{"compound": "ordered InAs₀.₅P₀.₅", "space_group": "No. 115", "method": "GFN1-xTB (tight binding)", "remark": "without LO-TO splitting", "highest zone-center phonon frequency [cm⁻¹]": 327}
{"compound": "alpha-MnS", "system": "at 12 GPa", "experimental value": "MnS (rock salt, Fm-3m) at ambient pressure: highest zone-centre phonon 185 cm⁻¹ (infrared reflectance)", "method": "DFT-LDA", "remark": "not the ground state; without LO-TO splitting", "highest zone-center phonon frequency [cm⁻¹]": 339}
{"compound": "SnCdSSe", "system": "sheet, -1.6% biaxial strain in its plane", "method": "DFT (PBEsol)", "remark": "without LO-TO splitting", "highest zone-center phonon frequency [cm⁻¹]": 257}
{"compound": "BaBrI", "space_group": "F-43m", "system": "at 4 GPa", "method": "PBE+D3(BJ)", "remark": "without LO-TO splitting", "highest zone-center phonon frequency [cm⁻¹]": 120}
{"compound": "shcherbinaite (V₂O₅)", "system": "at 1 GPa", "experimental value": "V2O5 (layered V2O5 (PDF 41-1426), Pmmn) at ambient pressure: highest zone-centre phonon 996 cm⁻¹ (powder, operando Raman spectroscopy)", "method": "PBE+D3(BJ)", "remark": "without LO-TO splitting", "highest zone-center phonon frequency [cm⁻¹]": 1029}
{"compound": "ordered Ta₀.₂₅Nb₀.₇₅", "space_group": "No. 225", "system": "on the lattice of TaW3", "method": "DFT (PBEsol)", "remark": "without LO-TO splitting", "highest zone-center phonon frequency [cm⁻¹]": 246}
{"compound": "B2 PdAl", "space_group": "No. 221", "system": "+1% biaxial strain in the (110) plane", "method": "DFT (PBE)", "remark": "without LO-TO splitting", "highest zone-center phonon frequency [cm⁻¹]": 229}
{"compound": "alpha-cristobalite-like CO₂", "space_group": "No. 92", "experimental value": "CO2 (alpha-CO2 (cubic), Pa-3): highest zone-centre phonon 2344 cm⁻¹ (film, 65 K, infrared transmission spectroscopy)", "method": "DFT-LDA", "remark": "without LO-TO splitting", "highest zone-center phonon frequency [cm⁻¹]": 1281}